PBEsol+DMFT run on MnAu4 (C2/m) (remark: not the ground state) finished: calculated band-gap energy = 0.0 eV
M06-SX run on SnSb2O6 (C2/c, No. 15), biaxial ε∥ = -1.6%, (001) plane finished: calculated band-gap energy = 0.8 eV
evGW0@r²SCAN run on SrSc2HfO6 (P4/mmm, No. 123) finished: calculated band-gap energy = 2.8 eV
HSE06 hybrid DFT run on CaCoIn (Pnma, No. 62), under 1 GPa pressure finished: calculated band-gap energy = 0.0 eV
HSEsol run on α-PbO2-type SnO2 (Pbcn, No. 60), uniaxial [001] strain of +1.2% finished: calculated band-gap energy = 3.0 eV; vs observed: SnO2 (Pbcn): band gap = 3.74 eV (film, optical transmission)
r2SCAN meta-GGA run on ZnMoCl6 (R-3, No. 148) finished: calculated band-gap energy = 0.0 eV
r2SCAN meta-GGA run on PbMgS2 (P3m1) finished: calculated band-gap energy = 1.4 eV
DFT-LDA run on BaAuGa2 (Cmcm), on the lattice of BaCuGa2 finished: calculated band-gap energy = 0.0 eV
DFT (PBEsol) run on Ca2CrN3 (P-1) finished: calculated band-gap energy = 0.7 eV
DFT (PBEsol) run on HfIr3 (Pm-3m), at 2 GPa finished: calculated band-gap energy = 0.0 eV
HSE06 hybrid DFT run on PbHfO3 (P4mm) finished: calculated band-gap energy = 3.2 eV; vs observed: PbHfO3 (perovskite, Pbam): band gap = 3.4 eV (optical measurement)
DFT (PBEsol) run on CdMnSe2 (Cm, No. 8), (001) in-plane biaxial strain of +1.6%, no out-of-plane cell relaxation finished: calculated band-gap energy = 0.7 eV
sX-LDA run on TiTaRe4 (F-43m) finished: calculated band-gap energy = 0.0 eV
DFT (PBEsol) run on TaVPd (P4mm, No. 99), under 3 GPa pressure finished: calculated band-gap energy = 0.0 eV
r2SCAN meta-GGA run on Ga2AlAs3 (I-4m2, No. 119), biaxial ε∥ = -2.4%, (001) plane finished: calculated band-gap energy = 1.5 eV
PBE0 run on In2GaAlP4 (R3m) finished: calculated band-gap energy = 2.4 eV; vs observed: Al0.25Ga0.25In0.5P (alloy, F-43m): band gap = 2.25 eV (disordered alloy, at direct-indirect crossover composition)